Computed values

r²SCAN gives K2H2S (C2/c) an ε(0) of 7.2.
HSE predicts that TaW4Mo (Cmm2) (remark: doubtful: it includes the strain energy of another functional's geometry) has an E_form of -0.04 eV atom⁻¹.
r²SCAN gives Zn2ScSi (P4/mmm) a phonon-limited in-plane resistivity ρ_ab at 300 K of 8.736 μΩ cm, a phonon-limited resistivity along the c axis at 300 K of 13.22 μΩ cm, a λ of 0.284 and an electron mean free path at 300 K of 14.29 nm.
GGA-PBEsol gives TaKF6 (Fm-3m) a bulk modulus K of 17 GPa.
LDA (VWN) predicts that Co2WAl (P4/mmm) has a N(E) within ~0.2 eV of E_F of 0.473 states/eV per atom and an average v_F of 3.808 10⁵ m/s.
PET-OMAD-S (machine-learned potential) gives In4AlP4As (Imm2) an isotropic shear modulus μ (Hill approximation) of 30.94 GPa, an E_VRH of 80.02 GPa, an isotropic Poisson ratio (VRH) of 0.293, a Vickers hardness H_V from an empirical formula of 4.673 GPa, a polycrystalline longitudinal sound velocity of 4.804 km/s and a transverse sound velocity v_t of the polycrystalline aggregate of 2.600 km/s.
PET-MAD-S 1.6 (machine-learned potential) predicts that Mg3Ga2O6 (R3m) has an isotropic shear modulus μ (Hill approximation) of 50.97 GPa, an E_VRH of 137.9 GPa, a single-crystal elastic constant C11 of 231.7 GPa, a single-crystal elastic constant C12 of 153.2 GPa, a single-crystal elastic constant C13 of 93.84 GPa and a single-crystal elastic constant C33 of 265.0 GPa.
GGA-PBEsol gives Pb2GeSn (P-4m2) a ρ_calc of 7.233 g/cm³, an average nearest-neighbor distance of 2.797 Å, a cell length a of 4.612 Å, a cell parameter along the c axis of 6.539 Å and a mean distance between the lead site and the 4 closest atoms of 2.828 Å.
HSE gives InTi2Hf3 (Cmmm) a mean atomic volume of 20.6 Å³ per atom.
PET-OMat-S (machine-learned potential) predicts that Al5Pt (P-3m1) has an isotropic shear modulus μ (Hill approximation) of 20.23 GPa, an E_VRH of 56.52 GPa, a single-crystal elastic constant C11 of 102.7 GPa, a single-crystal elastic constant C12 of 73.49 GPa, a single-crystal elastic constant C13 of 83.89 GPa and a single-crystal elastic constant C33 of 166.9 GPa.
N12-SX gives Al (P6/mmm) a N(E) within ~0.2 eV of E_F of 0.389 states/eV per atom and an average v_F of 14.49 10⁵ m/s.
Experiment gives unstrained Sc2O3 (Ia-3) a highest zone-centre phonon of 669 cm⁻¹ (powder, Raman). GGA-PBEsol gives Sc2O3 (P63/mmc) (with the lattice vectors of In2O3) (remark: without LO-TO splitting) a highest-frequency Γ mode without LO–TO splitting of 578 cm⁻¹.